Calculated properties

LDA+SOC run on Ti2RhPtGa2 [P-6m2] finished: density of states within about 0.4 eV of the Fermi level = 0.643 states/eV per atom
mBEEF run on LaIr2O6 [P-31m] finished: density of states within about 0.4 eV of the Fermi level = 0.485 states/eV per atom, spin polarisation near the Fermi level = -26.72 %, largest spin moment on one atom = 0.863 μB
DFT (LDA) run on PdAu6Cu [P4/mmm], neutral Au vacancy (next to 8 Au and 4 Pd), 32-atom cell finished: density of states within about 0.4 eV of the Fermi level = 0.328 states/eV per atom
DFT (r2SCAN) run on Hf5Ti2C3N4 [R3m], Ge incorporated on the C sublattice (Ge_C) (next to 3 Hf and 3 Ti), doped with 16.7% germanium (remark: doubtful: the average over energy may be far from the value at the Fermi level itself, and can even change the other way) finished: density of states within about 0.4 eV of the Fermi level = 0.304 states/eV per atom
hybrid DFT (HSE06) run on Cu3Au-type PtCu3, Ga incorporated on the Pt sublattice (Ga_Pt), 1/8 substitution finished: density of states within about 0.4 eV of the Fermi level = 0.184 states/eV per atom
DFT (PBEsol) run on LaFeO3 [Pnma] finished: density of states within about 0.4 eV of the Fermi level = 0.558 states/eV per atom, spin polarisation near the Fermi level = -63.10 %, largest spin moment on one atom = 2.413 μB [measured: ordered moment = 4.6 μB (orthorhombic perovskite, for Fe)]
DFT (PBEsol) run on IrCo5 [P-62m] finished: density of states within about 0.4 eV of the Fermi level = 1.248 states/eV per atom, spin polarisation near the Fermi level = -7.79 %, largest spin moment on one atom = 1.701 μB
N12 run on Ca2AuGa [Fm-3m] finished: density of states within about 0.4 eV of the Fermi level = 0.597 states/eV per atom
DFT (PBEsol) run on RbNaHgF6 [P312], neutral Rb self-interstitial (Rb_i), 27 atoms per supercell (remark: doubtful: the average over energy may be far from the value at the Fermi level itself, and can even change the other way) finished: density of states within about 0.4 eV of the Fermi level = 0.591 states/eV per atom
DFT (PBEsol) run on VW2TaS8 [P3m1], neutral W vacancy (site 1 of 2), 36-atom cell finished: density of states within about 0.4 eV of the Fermi level = 0.353 states/eV per atom, spin polarisation near the Fermi level = -10.92 %, largest spin moment on one atom = 1.079 μB
DFT (r2SCAN) run on W3MoCrN5 [P3m1], Ta incorporated on the Mo sublattice (Ta_Mo), 1/4 substitution finished: density of states within about 0.4 eV of the Fermi level = 0.595 states/eV per atom
optB88-vdW run on BaNi2SnSb [P4/nmm], neutral Sb vacancy (V_Sb), 30 atoms per supercell finished: density of states within about 0.4 eV of the Fermi level = 0.623 states/eV per atom
hybrid DFT (HSE06) run on ZrNb3C3 [R3m], Hf incorporated on the Zr sublattice (Hf_Zr), 1/4 substitution finished: density of states within about 0.4 eV of the Fermi level = 0.451 states/eV per atom
DFT (PBEsol) run on YFe2GeP [I4mm], neutral Y vacancy, 25-atom cell (remark: doubtful: the average over energy may be far from the value at the Fermi level itself, and can even change the other way) finished: density of states within about 0.4 eV of the Fermi level = 0.790 states/eV per atom
optB86b-vdW run on LaZn2GaGe [P4/nmm], neutral Ge vacancy, 40-atom cell finished: density of states within about 0.4 eV of the Fermi level = 0.293 states/eV per atom
DFT (r2SCAN) run on Fe12GaGe3 [Imm2] finished: density of states within about 0.4 eV of the Fermi level = 0.550 states/eV per atom, spin polarisation near the Fermi level = -26.05 %, largest spin moment on one atom = 2.529 μB